In2AlN3 (P-3m1); PBEsol; length of lattice vector a 3.147 Å; lattice parameter c 7.794 Å; crystal density 7.419 g/cc; mean NN distance 2.201 Å
Na2HgO2 (I4/mmm); r2SCAN; length of lattice vector a 3.381 Å; lattice parameter c 13.35 Å; crystal density 6.062 g/cc; mean NN distance 2.119 Å [experimental value: a = 3.42 Å]
rock-salt AgCl (Fm-3m), at 2 GPa; PBEsol; length of lattice vector a 5.390 Å; crystal density 6.079 g/cc; mean NN distance 2.695 Å; distance from silver to the closest atom in its first coordination shell 2.695 Å; d_max from Ag to its first coordination shell 2.695 Å; change in cell volume -3.191 % [experimental value: AgCl (Fm-3m) at ambient pressure: density 5.56 g/cm³ (single crystal, 293 K); AgCl (cubic, Fm-3m) at ambient pressure: a = 5.55 Å]
rock-salt CaO (Fm-3m); PBEsol; length of lattice vector a 4.776 Å; crystal density 3.419 g/cc; mean NN distance 2.388 Å; avg. distance from O to its 6 NNs 2.388 Å [experimental value: a = 4.811 Å (cubic), density 3.346 g/cm³ (lime, from cell volume)]
cubic BAs, -1.6% (111) biaxial strain; PBEsol; length of lattice vector a 4.724 Å; crystal density 5.402 g/cc; mean NN distance 2.040 Å; distance from arsenic to the closest atom in its first coordination shell 2.040 Å; d_max from As to its first coordination shell 2.062 Å; out-of-plane strain normal to (111) 0.393 % [experimental value: unstrained BAs (F-43m): density 5.22 g/cm³; unstrained BAs (cubic, F-43m): a = 4.777 Å (298 K)]
InTe (Fm-3m), at p = 1.5 GPa; PBEsol; length of lattice vector a 6.101 Å; crystal density 7.089 g/cc; mean NN distance 3.051 Å; distance from indium to the closest atom in its first coordination shell 3.051 Å; d_max from In to its first coordination shell 3.051 Å; change in cell volume -2.805 % [experimental value: InTe (cubic rocksalt, Fm-3m) at ambient pressure: a = 6.18 Å (300 K, powder X-ray diffraction); InTe (tetragonal, I4/mcm) at ambient pressure: density 6.29 g/cm³]
CaZn2Sb2 (P-3m1), +2% (0001) biaxial strain; r2SCAN; length of lattice vector a 4.530 Å; lattice parameter c 7.360 Å; crystal density 5.261 g/cc; mean NN distance 2.828 Å; distance from zinc to the closest atom in its first coordination shell 2.726 Å; d_max from Zn to its first coordination shell 2.775 Å [experimental value: unstrained CaZn2Sb2 (trigonal CaAl2Si2 type, P-3m1): a = 4.434, c = 7.449 Å (173 K, single crystal x-ray diffraction)]
Bi2O2Se (I4/mmm); PBEsol; length of lattice vector a 3.874 Å; lattice parameter c 12.15 Å; crystal density 9.635 g/cc; mean NN distance 2.504 Å; distance from bismuth to the closest atom in its first coordination shell 2.315 Å; d_max from Bi to its first coordination shell 2.315 Å [experimental value: a = 3.891, c = 12.21 Å (quoted from Boller 1973)]
alpha-CsCl, at p = 1.5 GPa; PBEsol; length of lattice vector a 3.981 Å; crystal density 4.432 g/cc; mean NN distance 3.447 Å; distance from chlorine to the closest atom in its first coordination shell 3.447 Å; d_max from Cl to its first coordination shell 3.447 Å; change in cell volume -6.526 % [experimental value: CsCl (CsCl type, Pm-3m) at ambient pressure: a = 4.11 Å, density 3.99 g/cm³ (293 K, X-ray density)]
NbIr (P4/mmm); PBEsol; length of lattice vector a 2.842 Å; lattice parameter c 3.856 Å; crystal density 15.21 g/cc; mean NN distance 2.785 Å [experimental value: a = 2.848, c = 3.863 Å (diffraction), density 15.2 g/cm³ (L1_0)]
L1₁-ordered PtCu, +4.5% uniaxial deformation along [0001]; PBEsol; length of lattice vector a 2.676 Å; lattice parameter c 13.27 Å; crystal density 15.66 g/cc; mean NN distance 2.676 Å; distance from copper to the closest atom in its first coordination shell 2.676 Å; d_max from Cu to its first coordination shell 2.697 Å [experimental value: unstrained PtCu (L1_1 (rhombohedral, ordered), R-3m): a = 2.7, c = 12.9 Å; unstrained PtCu (rhombohedral mineral, R-3m): density 15.63 g/cm³ (calculated from X-ray cell)]
ordered Sc0.5Ga0.5N (P3m1), +3% (0001) biaxial strain; PBEsol; length of lattice vector a 3.459 Å; lattice parameter c 4.985 Å; crystal density 4.587 g/cc; mean NN distance 1.998 Å; distance from gallium to the closest atom in its first coordination shell 1.949 Å; d_max from Ga to its first coordination shell 2.044 Å
CaCN2 (R-3m), +1.5% biaxial strain in the (0001) plane; PBEsol; length of lattice vector a 3.711 Å; lattice parameter c 14.65 Å; crystal density 2.283 g/cc; mean NN distance 1.541 Å; distance from carbon to the closest atom in its first coordination shell 1.235 Å; d_max from C to its first coordination shell 1.235 Å [experimental value: unstrained CaCN2 (CsCl2I type, R-3m): a = 3.67, c = 14.85 Å; unstrained CaCN2 (trigonal, R-3m): density 2.29 g/cm³ (293 K)]
GaBP2 (P-4m2), -1% biaxial strain in the (001) plane; PBEsol; length of lattice vector a 3.436 Å; lattice parameter c 5.164 Å; crystal density 3.881 g/cc; mean NN distance 2.092 Å; distance from phosphorus to the closest atom in its first coordination shell 2.027 Å; d_max from P to its first coordination shell 2.284 Å
zinc-blende InP, -0.75% (111) biaxial strain; PBEsol; length of lattice vector a 5.854 Å; crystal density 4.829 g/cc; mean NN distance 2.533 Å; distance from indium to the closest atom in its first coordination shell 2.533 Å; d_max from In to its first coordination shell 2.541 Å; out-of-plane strain normal to (111) 0.466 % [experimental value: unstrained InP (F-43m): density 4.79 g/cm³ (300 K); unstrained InP (zinc blende, F-43m): a = 5.868 Å (synchrotron powder XRD)]
zinc-blende BP, -3% uniaxial deformation along [111]; PBEsol; length of lattice vector a 4.483 Å; crystal density 3.083 g/cc; mean NN distance 1.916 Å; distance from boron to the closest atom in its first coordination shell 1.916 Å; d_max from B to its first coordination shell 1.949 Å; mean transverse strain ε_trans 0.316 % [experimental value: unstrained BP (cubic, F-43m): density 2.97 g/cm³; unstrained BP (zincblende, F-43m): a = 4.538 Å (298 K)]